Computed values

Crystal, Symmetry, Case, experimental value, Method, Remark, Result
tetragonal CaCuMgSi2, I-4m2, fixed CaAgMgSi2 cell, -, DFT (r2SCAN), without LO-TO splitting, maximum zone-center phonon frequency (no LO-TO splitting) 394 cm⁻¹
monoclinic Sn2Zn2Se3Te, Cm, -, -, r²SCAN+rVV10, -, average volume per atom 27.7 Å3/atom
tetragonal Ag2CuAuSb2, P-4m2, -, -, HSE12, -, calculated band gap 0.00 eV
tetragonal KNaCdSnS4, I-4, -, -, hybrid DFT (HSE06), -, lattice parameter a 6.952 Å; unit cell dimension c 9.078 Å; mass density 3.190 g/cm³; mean distance to the closest neighbouring atom 2.565 Å
hexagonal BaSr3Ga4Si4, P-6m2, -, -, DFT-PBEsol, -, average volume per atom 23.9 Å3/atom
LiLuS2, R-3m, -, -, DFT (LDA), doubtful: it includes the strain energy of another functional's geometry, formation energy per atom -1.97 eV atom⁻¹
hexagonal MgZr6Sn, P-6m2, -, -, DFT (r2SCAN), -, average volume per atom 22.4 Å3/atom
α-GeSe, Pnma, (001)-plane biaxial strain: -1.5%, "unstrained GeSe (Pnma): smallest direct gap = 1.15 eV (single crystal, room-temperature absorption)", DD-r²SCANH, -, "calculated direct gap Eg,dir 1.411 eV"
rhombohedral BaSrSe2O6, R-3, uniaxial strain ε = +1.5% along [1-100], -, hybrid DFT (HSE06), -, "calculated direct gap Eg,dir 5.927 eV"
orthorhombic K2Ca2I5Br, Amm2, -, -, DFT (r2SCAN), -, average volume per atom 39.2 Å3/atom
orthorhombic Mg3ZnSe4, Amm2, (010)-plane biaxial strain: +2%, -, CHGNet 0.3.0 (machine-learned potential), -, average volume per atom 27.4 Å3/atom
PtAg3, Pm-3m, -, -, DFT (r2SCAN), -, average volume per atom 16.6 Å3/atom
NiCu4, C2/m, -, "Cu0.8Ni0.2 (alloy): band gap = 0 eV (metallic, no gap)", TM, doubtful: the cell isn't fully relaxed, calculated band gap 0.00 eV
orthorhombic AgInSTe, I212121, -, -, hybrid DFT (HSE06), -, calculated band gap 1.16 eV
trigonal CdZn5S4Se2, P3m1, under +6.75% shear between [0001] and [11-20], -, DFT (r2SCAN), without LO-TO splitting, maximum zone-center phonon frequency (no LO-TO splitting) 339 cm⁻¹
tetragonal MoV4, I4/m, -, -, DFT-PBEsol, -, electronic density of states near the Fermi level (within about 0.2 eV) 1.357 states/eV per atom; VRH shear modulus G 49.58 GPa; Hill-averaged Young's modulus 138.0 GPa; elastic constant C11 296.4 GPa; elastic constant C12 185.6 GPa; elastic constant C13 151.8 GPa
orthorhombic Zr3MoCN3, Amm2, -, -, r²SCAN+SOC, -, average volume per atom 11.8 Å3/atom
monoclinic BaCd2C3N6, C2/m, -, -, DFT (LDA), doubtful, effective mass of electrons 0.69 m₀
hexagonal TiVInC, P-6m2, -, -, hybrid DFT (HSE06), -, calculated band gap 0.00 eV
MgCdZnO3, P3m1, -, -, DD-r²SCANH, -, calculated band gap 2.30 eV
2H-SiC, P63mc, +0.75% biaxial strain in the (11-20) plane, "unstrained SiC (2H, P63mc): band gap = 3.3 eV (indirect)", DD-r²SCANH, -, calculated band gap 3.41 eV
FeB-type TiSi, -, (001)-plane biaxial strain: -1%, -, optB86b-vdW, -, electronic density of states near the Fermi level (within about 0.2 eV) 0.310 states/eV per atom; E_strained − E_unstrained 3.104 meV atom⁻¹; mean in-plane normal stress in the tension-positive convention -3.356 GPa
tetragonal Mg2Pd, I4/mmm, -, -, hybrid DFT (HSE06), -, wavenumber of the lowest-lying optical phonon at the Brillouin zone centre (negative if imaginary) 164.9 cm⁻¹
trigonal NaLiTa2S4, P-3m1, -, -, PET-OMAD-S (machine-learned potential), -, VRH shear modulus G 51.84 GPa; Hill-averaged Young's modulus 128.3 GPa; elastic constant C11 178.5 GPa; elastic constant C12 63.55 GPa; elastic constant C13 35.00 GPa; elastic constant C33 126.7 GPa